DFT results

compound	space group	system	method	formation energy from the elements [eV/atom]	measured
OsPt2Sb2As2Te2	Pca21	-	r2SCAN+rVV10	-0.40	-
CuAl2VN4	Pmn21	-	r²SCAN	-1.02	-
terbium zirconium telluride TbZr2Te4	#12	-	r²SCAN	-1.24	-
hafnium gallium antimonide Hf2GaSb3	#115	-	r²SCAN	-0.51	-
IrPt3Si2	Pmmm	-	r²SCAN	-0.78	-
La4Cu2Ga2Si2BrF	#160	-	r2SCAN+rVV10	-1.31	-
BiAsO5	#9	-	r2SCAN+rVV10	-0.95	-
lead zirconium selenide Pb6Zr5Se16	#12	-	rev-vdW-DF2	-0.98	-
nickel hydride Ni4H3	#139	-	r²SCAN	0.02	-
chalcopyrite BeSiN2	I-42d	-	r²SCAN	-1.39	-
PbTeSe3	#161	-	r2SCAN+rVV10	-0.20	-
cesium silver iodide Cs2AgI3	#62	-	r2SCAN+rVV10	-1.29	-
ordered CaSe0.5S0.5	#59	-	r²SCAN	-2.30	-
yttrium iridium germanide Y2IrGe	#11	-	r²SCAN	-0.94	-
Heusler Fe2TiSn	-	-	r2SCAN+rVV10	-0.15	-
NiZnSi	P4/nmm	-	r²SCAN	-0.23	-
rubidium calcium tantalum oxide RbCa2Ta3O10	#14	-	r²SCAN	-3.18	-
Sc3GeN3	#8	spin polarization neglected	r²SCAN	-1.63	-
ScTiO3	Pnma	-	r²SCAN	-3.45	-
intermetallic W2Re5Fe6	#166	-	r²SCAN	0.10	-
AgSbO3	Fd-3m	-	r²SCAN	-1.14	-
Zn4Sb2O9	#165	-	r²SCAN	-1.58	-
delafossite CuCrO2	-	-	r2SCAN+U	-1.76	formation enthalpy -670.8 kJ/mol (delafossite 3R, powder, 298 K, third-law analysis of literature emf data with measured heat capacity)
Sc2HfGe3	Cmcm	-	r²SCAN	-0.83	-
neodymium gallium chloride NdGaCl4	#141	-	r2SCAN+rVV10	-2.02	-
Gd2O3	R-3m	-	r²SCAN	-3.62	Gd2O3 (Ia-3): formation enthalpy -434 kcal/mol (298 K)
indium vanadium chloride In2V3Cl8	#186	-	r2SCAN+rVV10	-1.49	-
SbAsPCl13	#36	-	r2SCAN+rVV10	-0.93	-
Ir5Cd2SiB2	#127	-	r²SCAN	-0.28	-
Zn7Be24GeTe32	#215	-	HSEsol	-0.46	-
ThOs2SiC	#63	-	SCAN	-0.56	-
Na4Li3Ba8AgTe8F8	#111	-	r2SCAN+rVV10	-2.52	-